We ran MACE-MPA-0 (machine-learned potential) on Sr2HfTiO6 [#87] (remark: without LO-TO splitting) and found that its maximum zone-center phonon frequency (no LO-TO splitting) is 795 1/cm.

We ran PBE+D3(BJ) on a sheet of Pd3P2S8 [P-3m1] (3 layers) and found that its CBM depth below vacuum is 4.7 eV.

We ran DFT (r2SCAN) on a (11-20)-oriented surface of Sn3SSeTe [#156] (8.5 Å thick layer) and found that its calculated band gap is 1.0 eV.

When a (100)-oriented surface of B19 TiPt [#51] (6.9 Å thick layer) is calculated with DFT (r2SCAN), the density of electronic states g(E) within roughly 0.2 eV on either side of the Fermi level is 1.086 states/eV per atom.

When a Mo dopant on a Ti site (next to 2 C and 1 N) in Ti4CN [#65] (1/16 substitution) is calculated with DFT (PBEsol), the unit-cell edge length a is 6.988 Å, the unit cell dimension b is 6.981 Å, the c-axis lattice parameter is 3.048 Å, the average distance from the dopant site to its 3 nearest neighbors is 2.083 Å and the ΔV/V (per-atom volumes) is -0.343 %.

We ran optB88-vdW on a (001)-oriented surface of K2NiF4-type Ba2PbO4 (6.6 Å thick layer) and found that its ionisation energy is 3.4 eV.

When CaP3 [C2/m] is calculated with TPSS (remark: doubtful: it includes the strain energy of another functional's geometry), the ΔE_f is -0.7 eV/atom.

We ran DFT (PBE) on a (010)-oriented surface of As2Sb2S3Te3 [#12] (8.0 Å thick layer) and found that its surface energy σ is 0.1 J m⁻².

When ordered AlSb0.25As0.75 [#215] is calculated with DFT (r2SCAN), the K_0 is 70 GPa.

We ran DFT (PBEsol) on the (11-20) surface of InGaAlP3 [P3m1] (4.0 Å film) and found that its ionisation energy is 5.7 eV.

We ran SCAN on ordered PbSe0.5S0.5 [#123] and found that its cell volume per atom is 28 A^3/atom.

When a neutral Y vacancy defect in Y2InN3 [#71] (30-atom supercell, referenced to the pure elements) is calculated with WC (remark: doubtful: it includes the strain energy of another functional's geometry), the E_f is 9.1 eV.

We ran SevenNet-0 (machine-learned potential) on AlIn3BP5 [#8] and found that its ΔE_f is -0.2 eV/atom.

When a (11-20)-oriented surface of ordered HgS0.2Se0.8 [#160] (6.5 Å thick layer) is calculated with DFT (r2SCAN), the calculated E_g (direct) is 0.972 eV.

When a (001)-oriented surface of Fe [#225] (8.5 Å thick layer) is calculated with DFT (PBE) (remark: doubtful), the E_vac − E_F is 4.3 eV. As measured, Fe (Im-3m) has a work function of 4.67 eV ((001) face).

When a (001)-oriented surface of Co2Cu [#10] (6.2 Å thick layer) is calculated with DFT (PBE), the mean NN distance is 2.434 Å, the height difference between the highest and lowest nuclei in the film is 4.194 Å and the closest atom–atom distance is 2.398 Å.